compound  space group  case  method  remark  result  experiment
Ba2PtO2F2  I4/mmm  (110) in-plane biaxial strain of -3.6%  r2SCAN  -  unit-cell edge length a 4.139 Å; c 13.64 Å; calculated density 7.686 g/cm3; mean NN distance 2.365 Å; smallest first-neighbour distance of barium 2.587 Å; distance from barium to the furthest atom in its first coordination sphere 2.782 Å  -
MnNb2Se6  C2/m  -  rVV10  not the ground state  unit-cell edge length a 12.82 Å; b 3.437 Å; c 10.55 Å; calculated density 5.784 g/cm3; mean NN distance 2.537 Å; lattice parameter β (conventional cell) 118.1 deg  -
Bi3Se4  R-3m  -2% uniaxial strain along [0001]  r²SCAN+D3(BJ)  -  unit-cell edge length a 4.341 Å; c 37.00 Å; calculated density 7.778 g/cm3; mean NN distance 2.904 Å; smallest first-neighbour distance of selenium 2.854 Å; distance from selenium to the furthest atom in its first coordination sphere 3.161 Å  unstrained Bi3Se4 (rhombohedral, related to tetradymite, R-3m): a = 4.23, c = 40.5 Å (hexagonal axes, electron diffraction)
α-Y2Si2O7  P-1  -1% uniaxial strain along [001]  r2SCAN  -  unit-cell edge length a 6.634 Å; b 6.645 Å; c 11.91 Å; calculated density 4.391 g/cm3; mean NN distance 1.732 Å; smallest first-neighbour distance of yttrium 2.184 Å  Y2Si2O7 (P-1): a = 6.586, b = 6.629, c = 12.027 Å (X-ray powder diffraction, on the paper's own axes); unstrained Y2Si2O7 (α, P-1): density 4.18 g/cm³ (theoretical (X-ray) density)
W3Se2Te4  P-6m2  (0001) in-plane biaxial strain of +2%  r²SCAN+rVV10  -  unit-cell edge length a 3.527 Å; c 21.39 Å; calculated density 8.791 g/cm3; mean NN distance 2.678 Å; smallest first-neighbour distance of selenium 2.587 Å; distance from selenium to the furthest atom in its first coordination sphere 2.587 Å  -
Pd5AuSn4  Immm  -  r2SCAN  -  unit-cell edge length a 3.629 Å; b 8.483 Å; c 12.54 Å; calculated density 10.36 g/cm3; mean NN distance 2.727 Å  -
ZrVMoGa4  I-4m2  -  r2SCAN  -  unit-cell edge length a 6.473 Å; c 5.232 Å; calculated density 7.833 g/cm3; mean NN distance 2.595 Å  -
Fe5Ir  Cmmm  -  PBEsol  -  unit-cell edge length a 4.041 Å; b 8.639 Å; c 4.042 Å; calculated density 11.10 g/cm3; mean NN distance 2.461 Å; smallest first-neighbour distance of iridium 2.500 Å  -
In2MoO6  I-42m  -  r2SCAN  -  unit-cell edge length a 3.972 Å; c 14.76 Å; calculated density 6.013 g/cm3; mean NN distance 1.956 Å  -
SrAg6As2  P4/mmm  at 12 GPa  r2SCAN  -  unit-cell edge length a 4.067 Å; c 9.717 Å; calculated density 9.140 g/cm3; mean NN distance 2.699 Å; smallest first-neighbour distance of arsenic 2.528 Å; distance from arsenic to the furthest atom in its first coordination sphere 2.613 Å  -
YSc2ZnN  P4/mmm  -  PBEsol  -  unit-cell edge length a 4.383 Å; c 4.689 Å; calculated density 4.760 g/cm3; mean NN distance 2.404 Å  -
RuAsSe  P2_1  -  HSE06  -  unit-cell edge length a 6.059 Å; b 6.056 Å; c 6.145 Å; calculated density 8.156 g/cm3; mean NN distance 2.417 Å; lattice parameter β (conventional cell) 112.9 deg  RuAsSe (arsenopyrite type, P21/c): density 8.11 g/cm³ (298 K, X-ray density)
SiNH6F  R3m  external pressure of 0.5 GPa  HSE06+D3  -  unit-cell edge length a 4.524 Å; calculated density 1.251 g/cm3; mean NN distance 1.299 Å; distance from hydrogen to the furthest atom in its first coordination sphere 1.468 Å; relative change in volume ΔV/V_0 -3.111 %  -
Ta3Cr5  Cmmm  +1.5% uniaxial deformation along [010]  r2SCAN  -  unit-cell edge length a 6.041 Å; b 8.727 Å; c 4.211 Å; calculated density 12.01 g/cm3; mean NN distance 2.583 Å; smallest first-neighbour distance of chromium 2.558 Å  -
ZnIn3AsTe4  P1  P1 ordering, 50% unlike pairs  HSE06  -  unit-cell edge length a 6.202 Å; b 7.572 Å; c 7.594 Å; calculated density 5.561 g/cm3; mean NN distance 2.639 Å  -
W3GeSi5  I4mm  -  r2SCAN  -  unit-cell edge length a 3.232 Å; c 23.60 Å; calculated density 10.29 g/cm3; mean NN distance 2.590 Å  -
HfZrMoTiO8  P222  +0.8% uniaxial deformation along [010]  HSE06  -  unit-cell edge length a 4.914 Å; b 5.099 Å; c 5.054 Å; calculated density 7.101 g/cm3; mean NN distance 1.954 Å; smallest first-neighbour distance of oxygen 1.865 Å  -
Pb2TiO4  I4/mmm  at 3 GPa  HSE06  -  unit-cell edge length a 3.871 Å; c 12.78 Å; calculated density 9.128 g/cm3; mean NN distance 2.111 Å; smallest first-neighbour distance of oxygen 1.935 Å; distance from oxygen to the furthest atom in its first coordination sphere 1.976 Å  -
GaAl4BP6  Cm  +1% uniaxial deformation along [010]  r2SCAN  -  unit-cell edge length a 19.54 Å; b 3.775 Å; c 6.179 Å; calculated density 2.727 g/cm3; mean NN distance 2.240 Å; smallest first-neighbour distance of phosphorus 1.992 Å  -
SmYCo  Immm  (100) in-plane biaxial strain of +1%  PBEsol  doubtful  unit-cell edge length a 3.652 Å; b 6.892 Å; c 11.79 Å; calculated density 6.673 g/cm3; mean NN distance 2.603 Å; smallest first-neighbour distance of yttrium 2.754 Å  -
C12H36Br2P4Tc  I-42m  external pressure of 3 GPa  rVV10  -  unit-cell edge length a 9.005 Å; c 11.34 Å; calculated density 2.030 g/cm3; mean NN distance 1.226 Å; smallest first-neighbour distance of hydrogen 1.090 Å; distance from hydrogen to the furthest atom in its first coordination sphere 1.099 Å  C12H36Br2P4Tc (I-42m) at ambient pressure: a = 9.477, c = 12.123 Å (150 K, X-ray diffraction)
Zr5Bi  Cmmm  -  r2SCAN  -  unit-cell edge length a 4.473 Å; b 14.45 Å; c 4.330 Å; calculated density 7.891 g/cm3; mean NN distance 3.113 Å  -
Mg2TeO5  C2/c  -  r2SCAN  -  unit-cell edge length a 10.34 Å; b 5.144 Å; c 7.167 Å; calculated density 4.827 g/cm3; mean NN distance 1.923 Å; lattice parameter β (conventional cell) 112.3 deg  -
SrCuMnGe2  I-4m2  +1% uniaxial deformation along [001]  PBEsol  -  unit-cell edge length a 4.196 Å; c 10.54 Å; calculated density 6.287 g/cm3; mean NN distance 2.622 Å; smallest first-neighbour distance of manganese 2.464 Å; distance from manganese to the furthest atom in its first coordination sphere 2.464 Å  -